First-principles data

Formula & Symmetry & Case & Functional & Remark & Result & measured \\
\hline
MnCo2Ge & Fm-3m & - & PBEsol+DMFT & - & highest long-lived on-site d-electron moment in the paramagnetic (PM) phase 3.368 Bohr magnetons; instantaneous d-shell moment (maximum over sites) 3.555 Bohr magnetons & - \\
ScAg2O4 & I41/a & [001] axis strained uniaxially by +0.75% & DFT (LDA) & doubtful: the average over energy may be far from the value at the Fermi level itself, and can even change the other way & N(E) within ~0.4 eV of EF 0.513 states/eV per atom & - \\
Ce2FeGe4 & Amm2 & -2% uniaxial strain along [100] & DFT (r2SCAN) & - & total magnetic moment per atom 0.37 Bohr magnetons per atom & - \\
Ag2ZnGeSe3Te & Ama2 & - & DFT (r2SCAN) & - & density ρ 5.660 g cm⁻³; nearest-neighbor distance averaged over all atoms 2.478 angstrom; lattice parameter a 8.157 angstrom; unit-cell edge length b 8.172 angstrom; unit cell dimension c 12.64 angstrom & - \\
ZrIrSn & P-62m & - & PET-MAD-S 1.6 (machine-learned potential) & - & V/N 19.2 A^3/atom & volume = 18.88 Å³/atom (diffraction) \\
2H delafossite YCuO2 & - & biaxially strained by -4.5% in the (0001) plane & DFT (LDA) & doubtful & directionally averaged hole effective mass (harmonic mean) 1.637 m0 & - \\
Zn6SSe2Te3 & Aem2 & - & DFT (r2SCAN) & - & me* 0.14 m0 & - \\
InGa3Te2Se2 & Cm & - & M06 & doubtful: the result may owe much to the strain of another method's geometry & calculated E_gap 1.48 eV & - \\
FePt3Ni8 & P2/m & -3% biaxial strain in the (100) plane & DFT-PBEsol & - & total magnetic moment per atom 0.72 Bohr magnetons per atom & - \\
TiAu3 & Pmmn & - & MS0 & doubtful: it includes the strain energy of another functional's geometry & heat of formation -0.48 eV per atom & - \\
Hf3Ti2S5Se5 & Cm & -3% biaxial strain in the (010) plane & BEEF-vdW & - & V/N 23.3 A^3/atom & - \\
shandite-type Ni3In2Se2 & - & - & r2SCAN+rVV10 & - & V/N 16.9 A^3/atom & - \\